Calculated properties

Formula  Space group  System  Theory  Remark  Result  measured
CaMg₂CdTe₃Se  C2/m  -  DFT-HSE06  -  volume 27 Å3/atom  -
Hg₃PbTe₄  P4̄3m  -  MACE-MPA-0 (machine-learned potential)  -  longitudinal acoustic velocity (polycrystalline average) 2.367 km/s; aggregate shear-wave velocity VS 0.581 km/s; Debye temperature from elastic wave velocities 57.62 K  -
Cd₃Se₂Te  P3̄m1  -  LDA (VWN)  -  density of states within about 0.2 eV of the Fermi energy 0.291 states/eV per atom  -
langasite-type La₃Ga₅SnO₁₄  -  -3% biaxial strain in the (0001) plane  DFT-HSE06  -  calculated minimum direct band gap 5.378 eV; elastic strain energy 18.24 meV/atom; half-trace of the in-plane stress tensor (compression negative) -7.169 GPa  unstrained La3Ga5SnO14 (langasite family, P321): band gap = 4.6 eV
Rh₄Pt₆NiRu  P1̄  -  DFT-HSE06  doubtful: it includes the strain energy of another functional's geometry  formation energy per atom -0.1 eV per atom  -
Nb15Mn  Cmmm  -  MACE-MPA-0 (machine-learned potential)  without LO-TO splitting  maximum zone-center phonon frequency (no LO-TO splitting) 228 cm-1  -
PrMgPO  R3̄m  -  MACE-MPA-0 (machine-learned potential)  without LO-TO splitting  maximum zone-center phonon frequency (no LO-TO splitting) 411 cm-1  -
CuRh₅Al₉  R3  at 9 GPa  DFT-r2SCAN  -  ΔV/V -5.176 %  -
Ga₂B₃As₃Sb₂  Imm2  -  SG4  doubtful: it includes the strain energy of another functional's geometry  formation energy per atom 0.2 eV per atom  -
Ni₅Co₂SiGe₃  P3m1  -  MACE-MPA-0 (machine-learned potential)  -  G_Hill 39.79 GPa; Hill Young's modulus EH 110.3 GPa; elastic modulus C11 263.5 GPa; elastic modulus C12 172.6 GPa; elastic modulus C13 98.59 GPa; elastic modulus C33 220.0 GPa  -
La2Sc4As2S  Cm  -1.6% biaxial strain in the (001) plane  DFT-HSE06  -  calculated electronic band gap 0.0 eV  -
MgPdO₃  P6₃/mmc  -  DFT-r2SCAN  -  hole effective mass (harmonic mean over directions) 2.142 m_e  -
Cr2NiAu  P4/mmm  +2.4% uniaxial strain along [110]  vdW-DF  -  net magnetization 0.0 μ_B/atom  -
Zr₃TiN  Pm3̄m  -  DFT-PBEsol  -  volume 18 Å3/atom  -
Zr₂TaMn₃  P4/mmm  -  optPBE-vdW  -  volume 16 Å3/atom  -
ZrTaGaC  P3̄m1  P-3m1 order with 17% unlike pairs  PET-OMat-S (machine-learned potential)  -  volume 16 Å3/atom  -
Cr₂TiNbN₄  P2/m  spins up-up-down  WC  -  net magnetization 0.2 μ_B/atom  -
CdZnSnO4  Pmma  -2% uniaxial strain along [001]  DFT-r2SCAN  -  unit cell dimension a 6.235 Å; cell length b 3.283 Å; lattice constant c 8.788 Å; density ρ 6.657 g/cm³; average distance from each atom to its closest neighbor 2.031 Å; shortest Sn–neighbor distance in the first coordination shell 1.972 Å  -
YbOCl  R3̄m  -3% uniaxial strain along [11-20], other dimensions held  B3LYP  4f levels left out  calculated electronic band gap 6.4 eV  -
ordered Ta₀.₅Nb₀.₅Co₂  P3̄m1  P-3m1 order with 62% unlike pairs  SOGGA  -  density of states within about 0.4 eV of the Fermi energy 1.512 states/eV per atom; spin polarisation near the Fermi level -12.14 %; max. atomic spin moment ms 1.015 Bohr magnetons  -
Mn₂O₃  R3̄  -  DFT-PBEsol  -  formation energy per atom -1.7 eV per atom  Mn2O3 (cubic, Ia-3): formation enthalpy = -958 kJ/mol (298 K)
Pd₆NiAu  P4/mmm  spins alternating (100) planes  DFT-PBEsol  -  volume 14 Å3/atom  -
Al₄CO₄  Cmc2₁  -  DFT-HSE06  -  calculated minimum direct band gap 5.332 eV  -
SrY₂F₈  P4/mmm  -  SevenNet-l3i5 (machine-learned potential)  -  softest optical mode frequency at q = 0 (negative if unstable) 69.30 cm-1  -
SrPdO3  P63/mmc  -  PET-MAD-S 1.6 (machine-learned potential)  -  volume 13 Å3/atom  -
Lu₂In₂SeS₅  Cm  -  PET-OMat-S+D3(BJ) (machine-learned potential)  -  G_Hill 19.57 GPa; Hill Young's modulus EH 50.35 GPa; Poisson's ratio (Voigt–Reuss–Hill average) 0.286  -
Cu4InSn2Sb  I4/mmm  -  PET-OMat-S (machine-learned potential)  without LO-TO splitting  maximum zone-center phonon frequency (no LO-TO splitting) 164 cm-1  -
Ta₅W₂  R3̄m  -  DFT-PBEsol  -  density of states within about 0.2 eV of the Fermi energy 0.969 states/eV per atom  -
NiAl₇  I4/mmm  -  MACE-MPA-0 (machine-learned potential)  -  volume 15 Å3/atom  -
hexagonal diamond Si  -  -  Tersoff (force field)  -  G_Hill 51.96 GPa; Hill Young's modulus EH 132.4 GPa; elastic modulus C11 172.3 GPa; elastic modulus C12 69.27 GPa; elastic modulus C13 51.80 GPa; elastic modulus C33 189.8 GPa  Si (Fd-3m): shear modulus = 64.1 GPa, Young's modulus = 160 GPa (298 K)
MgTiF6  P-31c  +1.5% uniaxial strain along [0001]  DFT-HSE06  -  unit cell dimension a 5.007 Å; lattice constant c 9.339 Å; density ρ 3.049 g/cm³; average distance from each atom to its closest neighbor 1.888 Å; shortest Mg–neighbor distance in the first coordination shell 2.005 Å; distance from Mg to its farthest first-shell neighbor 2.005 Å  -
U₃O₈  Cmmm  +2.25% biaxial strain in the (010) plane  DFT-HSE06  doubtful  calculated electronic band gap 2.8 eV  U3O8 (Amm2): band gap = 1.89 eV (film, UV-vis spectroscopy)